First-principles data

Task: estimate the r2SCAN result for YbPt5 in Cm.
Answer: electronic density of states near the Fermi level (within about 0.2 eV) 0.774 states/eV per atom

Task: estimate the PET-OMAD-S (machine-learned potential) result for AlBGa₃Sb₅ in #160.
Answer: heat of formation 0.07 eV per atom

Task: estimate the OFR2 result for Au₂PdY₄Zn in #166.
Answer: electronic density of states near the Fermi level (within about 0.2 eV) 0.576 states/eV per atom

Q: What does r2SCAN give for Bi₂F₂OSr₂Ti₂ in #139?
A: The heat of formation is -2.36 eV per atom.

Task: estimate the PBEsol result for OPu in #166 (remark: doubtful).
Answer: electronic density of states near the Fermi level (within about 0.4 eV) 1.660 states/eV per atom

Task: estimate the HSE06+D3(BJ) result for S in #2.
Answer: calculated E_gap 3.31 eV
When S (Fddd) is measured, the band gap is 2.6 eV (300 K).

Task: estimate the r2SCAN result for NiY₂Zn in #11.
Answer: heat of formation -0.38 eV per atom

Q: What does GAM give for Al₃Co₃Nb₂ in #99?
A: The V/N is 13.7 Å³/atom.

Q: What does PET-OMAD-S (machine-learned potential) give for AlAs₃GaIn₃P₂ in #6?
A: The V/N is 24.9 Å³/atom.

Q: What does r2SCAN give for Cu₂PbRhSc₄ in #166?
A: The electronic density of states near the Fermi level (within about 0.2 eV) is 0.643 states/eV per atom.

Task: estimate the GW (G0W0 from r²SCAN) result for F₄O₂Rb₂Te in #87.
Answer: photon energy at which the absorption coefficient reaches 10 μm⁻¹ 8.420 eV, reflectance at 589 nm 3.146 %, n at 589 nm 1.431, Im(ñ) at 589 nm 0.000, n at 193 nm 1.511 and Im(ñ) at 193 nm 0.000

Task: estimate the PET-OMAD-S (machine-learned potential) result for Se₄WZn in #30.
Answer: V/N 20.7 Å³/atom

Q: What does r2SCAN give for CdGe₄Se₅ in #139?
A: The V/N is 22.4 Å³/atom.

Task: estimate the PBEsol result for S₃Y₂ in #70.
Answer: V/N 25.0 Å³/atom
Measurements on S3Y2 (P21/m) find a volume of 23.57 Å³/atom (293 K, diffraction).

Q: What does LAK give for Hf in #229?
A: The electronic density of states near the Fermi level (within about 0.2 eV) is 2.062 states/eV per atom and the mean Fermi velocity ⟨vF⟩ is 3.593 10⁵ m/s.

Task: estimate the PBEsol result for Li3NbS2Se2 in Cc (Cc order with 67% unlike pairs).
Answer: heat of formation -1.04 eV per atom

Q: What does r2SCAN give for CoGe₃Pd₂Ta₃ in #38?
A: The volumetric mass density is 12.58 g/cc, the average nearest-neighbor distance ⟨dNN⟩ is 2.482 Å, the unit-cell parameter a is 3.776 Å, the lattice constant b is 11.37 Å, the lattice constant c is 6.347 Å and the first-shell ⟨d⟩ at the Ta site is 2.989 Å.

Task: estimate the r2SCAN result for In in Im-3m.
Answer: volumetric mass density 7.136 g/cc, average nearest-neighbor distance ⟨dNN⟩ 3.262 Å, unit-cell parameter a 3.767 Å and average of the 8 shortest interatomic distances from the In site 3.262 Å
Experimentally, In (face-centered tetragonal, I4/mmm) has a density of 7280 kg/m³, or 7.28 g/cm³ (293 K).

Q: What does r2SCAN give for Zr3Pt2NiSi3 in P3m1 (on the lattice of Ti3Pt2NiSi3)?
A: The bulk modulus B0 is 267 GPa.

Q: What does PET-OMAD-S (machine-learned potential) give for MgScPt4Ga2 in Amm2?
A: The lowest optical phonon frequency at Γ (imaginary shown as negative) is 61.95 cm^-1.

Task: estimate the PBEsol+DMFT result for S₂Ti in #205.
Answer: calculated E_gap 0.00 eV
Experimentally, S2Ti (C6, P-3m1) has an optical gap of 0.7 eV (298 K, Ti1+xS2, x near 0).

Q: What does vdW-DF2 give for ScSiO in R-3m (remark: doubtful: the gap is so narrow that the bands may be inverted)?
A: The electron band mass is 0.85 m0.

Q: What does r²SCAN+SOC give for AlAs₄Ga₄N in #160?
A: The electronic density of states near the Fermi level (within about 0.2 eV) is 0.019 states/eV per atom.

Task: estimate the HSE06 result for MoO₃Sr in #74 (biaxially strained by +0.8% in the (001) plane).
Answer: V/N 12.4 Å³/atom

Q: What does r2SCAN give for Ga₅NP₄ in #44 (cell parameters taken from Ga₅NAs₄)?
A: The calculated Eg (direct) is 0.413 eV.

Task: estimate the rSCAN result for AgAlS₄Si in #5.
Answer: mh* (harmonic average over directions) 1.149 m0

Task: estimate the PET-OMat-S (machine-learned potential) result for LaSeTeTl in #187.
Answer: lowest optical phonon frequency at Γ (imaginary shown as negative) 26.81 cm^-1

Q: What does PBEsol give for Ca2MnS3 in C2/m?
A: The highest spin moment of any atom is 4.222 Bohr magnetons.

Q: What does HSE06 give for BaCaSc4O8 in F-43m?
A: The volumetric mass density is 4.043 g/cc, the average nearest-neighbor distance ⟨dNN⟩ is 2.165 Å, the unit-cell parameter a is 9.272 Å and the average of the 4 shortest interatomic distances from the Ca site is 2.268 Å.

Q: What does PET-OMat-S (machine-learned potential) give for CdMgSe₂ in #36?
A: The heat of formation is -0.85 eV per atom.

Task: estimate the r²SCAN+rVV10 result for F₇PSi in #2.
Answer: heat of formation -2.62 eV per atom

Q: What does DD-RSH-CAM give for C₄H₆N₆O₃ in #15 (under an applied pressure of 2 GPa)?
A: The calculated Eg (direct) is 5.282 eV.